Computed values

| Formula | Space group | Case | Functional | Remark | top zone-centre optical mode [cm⁻¹] | measured |
|---|---|---|---|---|---|---|
| Ag2 S3 Se1 Sn1 Zn1 | Cm, #8 | - | PBEsol | without LO-TO splitting | 322 | - |
| Hf1 Mg1 Pt1 Zn1 | F4̄3m, #216 | -0.75% equibiaxial strain in (001) | PBEsol | without LO-TO splitting | 276 | - |
| Ga1 In2 Zr1 | I4/mmm, #139 | at 1.5 GPa | HSE06 | without LO-TO splitting | 198 | - |
| Ba3 O9 Sc4 | R3̄m, #166 | - | SevenNet-l3i5 (machine-learned potential) | without LO-TO splitting | 702 | - |
| InGaAsBi | P3m1 | on the lattice of InGaPBi | PBEsol | without LO-TO splitting | 249 | - |
| Hf2 Pt3 Rh1 | P4mm, #99 | - | PBEsol | without LO-TO splitting | 173 | - |
| Ge4 Sn1 | R3m, #160 | +1.6% uniaxial deformation along [0001] | r²SCAN | without LO-TO splitting | 275 | - |
| NiAs-type BaO | P6₃/mmc, #194 | +1.2% uniaxial deformation along [11̄00] | PBEsol | without LO-TO splitting | 425 | unstrained BaO (Fm-3m): highest zone-centre phonon = 146 cm⁻¹ (infrared TO mode) |
| Mo1 Sb1 Si1 | P4/nmm, #129 | - | PET-MAD-S 1.6 (machine-learned potential) | without LO-TO splitting | 403 | - |
| GeBr4 | I-42m | - | r2SCAN+D3(BJ) | without LO-TO splitting | 316 | - |
| F1 Mg1 O2 Sb1 | P2₁/m, #11 | +2% uniaxial deformation along [001] | rVV10 | without LO-TO splitting | 632 | - |
| IrPt | R-3m | - | PBEsol | without LO-TO splitting | 205 | - |